Simulation summary

| crystal | symmetry | case | experimental value | theory | remark | result |
|---|---|---|---|---|---|---|
| O8 Re1 Sb1 Si1 | C222_1, #20 | - | - | r2SCAN+rVV10 | - | mass per unit volume 4.35 g/cm³; energy above the convex hull of competing phases 38 meV per atom; cohesive energy 5.44 eV/atom |
| Mg1 Rh2 Zr1(21-30) | P6_3/mmc, #194 | - | - | r²SCAN | - | E_surf 1.64 J m⁻² |
| C2 Y2 Zr1 | P-3m1, #164 | - | - | r2SCAN+rVV10 | - | bulk modulus B 93 GPa |
| Li1 Sb1 Sr1 | Pnma, #62 | - | - | r²SCAN | - | computed band gap 1.05 eV |
| triclinic CaGe2O5 | - | - | - | r²SCAN | - | bulk modulus B 136 GPa |
| MnPtSb | F-43m | - | ordered moment = 4.02 μB (for Mn, XMCD sum rules), saturation magnetisation = 0.691 T (bulk value, approximate) | r²SCAN | - | maximum on-site magnetic moment 4.13 μ_B; μ_0M_s 0.81 T; magnitude of the spin polarisation of the Fermi-level density of states 43 %; FM stabilisation energy against the most favourable competing order 123 meV per magnetic atom |
| Bi1 Ge3 Th4(100) | Pm-3m, #221 | - | - | r²SCAN | - | adsorption energy of the undissociated NH3 molecule with the r²SCAN meta-GGA -1.04 eV |
| Bi1 Ge6 Sc3 Te12(100) | P-1, #2 | - | - | r²SCAN | - | E_surf 0.24 J m⁻² |
| TlAgCd2Se2S2 | Fmm2 | (113) surface | - | r²SCAN | - | E_surf 0.40 J m⁻² |
| Co1 Cu10 Si1 | I4/mmm, #139 | element: Si | - | r²SCAN | - | γ (most stable face and termination) 1.86 J m⁻²; WF of the most easily formed facet in its most stable termination 4.48 eV; plan-view Si share of the lowest-surface-energy plane 0.00 % |
| Ag3 As4 Ge5 P2(110) | I-42m, #121 | - | - | r²SCAN | - | E_surf 0.90 J m⁻² |
| Tl2Ru2O7 | Fd-3m | - | - | r²SCAN | the magnetic order is undecided | magnetic moment 0.00 μ_B/atom |
| Mg21Ta10N30 | Cm | - | - | r²SCAN | - | V/N 10.5 A^3/atom |
| Ag4 Al3 Cd2 | R-3m, #166 | - | - | GGA-PBEsol | - | mass per unit volume 7.95 g/cm³; energy above the convex hull of competing phases 27 meV per atom; density of states at the Fermi energy 0.31 per eV per atom |
| Ac2 Cu1 O4 | I4/mmm, #139 | - | - | r²SCAN | - | V/N 15.8 A^3/atom |
| Cu1 In1 S1 Se2 Zr1(0001) | P-3m1, #164 | another cut | - | r2SCAN+rVV10 | - | work function 3.60 eV |
| Cs1 S6 Ta1 Ti2 | P-6c2, #188 | - | - | r²SCAN | - | V/N 26.7 A^3/atom |
| Ba2 Nb1 Ni1 O6 | P6_3mc, #186 | - | - | r2SCAN+U | - | V/N 13.4 A^3/atom |
| NaLiLa6Co4Zn2B4 | P4mm | - | - | r2SCAN+rVV10 | - | mass per unit volume 5.75 g/cm³; energy above the convex hull of competing phases 17 meV per atom; cohesive energy 4.57 eV/atom; density of states at the Fermi energy 0.58 per eV per atom |
| F12 In1 K3 Zn4 | Im-3m, #229 | - | - | r2SCAN+rVV10 | - | E_f -2.72 eV/atom |
| orthorhombic WTe2 | - | - | - | r2SCAN+rVV10 | - | magnetic moment 0.00 μ_B/atom |
| Ba6 Ge14 O54 Os1 Si9 | Pm, #6 | - | - | r²SCAN | - | V/N 13.6 A^3/atom |
| Ac1 Na1 Se1 Te1 | R3m, #160 | - | - | r2SCAN+rVV10 | - | mass per unit volume 5.73 g/cm³; energy above the convex hull of competing phases 17 meV per atom; cohesive energy 4.36 eV/atom |
| Ti2Al2C | P-3m1 | - | - | r2SCAN+rVV10 | - | E_f -0.61 eV/atom |